DFT results

* pyrochlore indium digermanate: DFT-r2SCAN κ_L along the highest-κ direction at 300 K (r2SCAN, BTE) 2.62 W/(m K)
* rock-salt YN [Fm-3m]: perturbation theory (r2SCAN) ion-clamped dielectric constant passed to AMSET 9.6
* Ca3Ga4O9 [Cmm2]: Boltzmann equation in r2SCAN ratio of coherence conductivity κ_c to total lattice thermal conductivity κ_L at 600 K (BTE with the r2SCAN functional) 59.00 %, mean fractional phonon linewidth at T = 600 K from r²SCAN Boltzmann transport calculations 6.50 %
* AgMg2GaS4 [Pmn2_1, orthorhombic]: DFT-r2SCAN density 3.32 g cm⁻³, energy relative to the most stable decomposition products 10 meV/atom, cohesive energy E_c 3.75 eV atom⁻¹
* Fe6Ga2Al [C2/m]: r2SCAN+DMFT at 600 K with a fixed double counting, paramagnetic, with an assumed rate for phonons ρ (paramagnetic, DMFT, T = 600 K) 141 μΩ-cm
* Y3Al2 [P42/mnm]: DFT-r2SCAN formation energy from the elements -0.40 eV atom⁻¹; vs experimental value: formation enthalpy -234.4 kJ/mol, or -0.4859 eV/atom (Calvet calorimetry)
* SrCaSi [Pnma, orthorhombic]: DFT-r2SCAN electron-phonon coupling strength calculated with r2SCAN for 0.05 added electrons per atom 0.19, Allen-Dynes logarithmic average frequency ω_ln for n-type doping of 0.05 carriers per atom, calculated with r2SCAN 14.0 meV, r2SCAN superconducting transition temperature from anisotropic theory with 0.05 added electrons per atom 0.0 K, r2SCAN superconducting transition temperature at a doping of 0.05 electrons per atom 0.0 K
* Hf2CoIn [C2/m, monoclinic]: DFT-r2SCAN plasma frequency anisotropy ω_p,mid/ω_p,max along the principal axes 0.57, solar absorptivity of a planar surface 43 %, light transmittance τ_v of a layer of thickness 10 nm under daylight illumination 27 %, Q_LSP (−ε′/ε″) at 633 nm 0.00, power reflection coefficient at 633 nm 53 %, absolute reflectance anisotropy between polarizations at 633 nm 6 points